| formula | space group | case | functional | remark | result | lab value |
|---|---|---|---|---|---|---|
| trigonal Hf₅TaVC₃ | No. 156 | under 3 GPa | PBEsol+DMFT | - | calculated bandgap energy 0.0 eV | - |
| Y2MnPd4As3 | P-4m2 | - | DFT-PBEsol | - | crystal density 8.212 g/cm3; mean nearest-neighbor separation 2.577 Å; lattice parameter along the a axis 4.024 Å; unit-cell edge length c 11.03 Å; average distance from the Pd site to its first coordination shell 2.530 Å | - |
| orthorhombic La₄RuAu₃ | No. 25 | - | DFT-PBEsol | - | electronic DOS in a window of about ±0.2 eV centered on the Fermi energy 0.718 states/eV per atom | - |
| tetragonal NaBiS₂ | No. 141 | - | DFT-PBEsol | doubtful | mean high-frequency relative permittivity 15.03; zero-frequency electronic refractive index (directional average) 3.876 | - |
| tetragonal InGa₄PSb₄ | No. 82 | - | evGW0@r2SCAN | - | calculated bandgap energy 1.0 eV | - |
| tetragonal Ca₂Ir₄InSi₃ | No. 115 | - | N12-SX | - | calculated bandgap energy 0.0 eV | - |
| WCo | Pmma | - | DFT-r2SCAN | - | electronic DOS in a window of about ±0.4 eV centered on the Fermi energy 0.838 states/eV per atom | - |
| Pt5Ni3 | Cmmm | no spin | DFT-PBEsol | doubtful | electronic DOS in a window of about ±0.4 eV centered on the Fermi energy 1.782 states/eV per atom | - |
| Pt7Ni2 | P-31m | spins ferromagnetic | PBEsol+SOC | - | electronic DOS in a window of about ±0.4 eV centered on the Fermi energy 1.450 states/eV per atom; maximum atom-resolved spin moment 0.736 Bohr magnetons; max. abs. orbital moment on a single atom 0.120 Bohr magnetons | - |
| monoclinic Al₃GaSe₆ | No. 8 | +3% (001) biaxial strain, out-of-plane dimension fixed | GLLB-SC | - | CBM effective mass 0.34 m0 | - |
| hexagonal SrAg₃Al₂ | No. 191 | under uniaxial strain of -3% in the [0001] direction | MACE-MPA-0 (machine-learned potential) | - | E_strain 4.173 meV/atom; stress along the uniaxial loading direction (positive for tension) -2.038 GPa | - |
| SrMnZnP | P4/nmm | - | DFT-r2SCAN | - | V/N 20 Å³ per atom | - |
| TiMnO3 | R3c | - | TPSS | not the ground state | maximum atom-resolved spin moment 4.060 Bohr magnetons | ordered moment = 3.9 μB (for Mn, 2 K, neutron diffraction) |
| cubic Ba₂DyBiO₆ | No. 225 | - | DFT-PBEsol | - | magnetic moment per atom 0.5 μ_B/atom | - |
| tetragonal La₂Au₃AlSn₄ | No. 115 | - | DFT-r2SCAN | - | formation energy -0.6 eV/atom | - |
| Mg2Cu2Ga3 | C2/m | - | DFT-r2SCAN | - | electronic DOS in a window of about ±0.2 eV centered on the Fermi energy 0.251 states/eV per atom | - |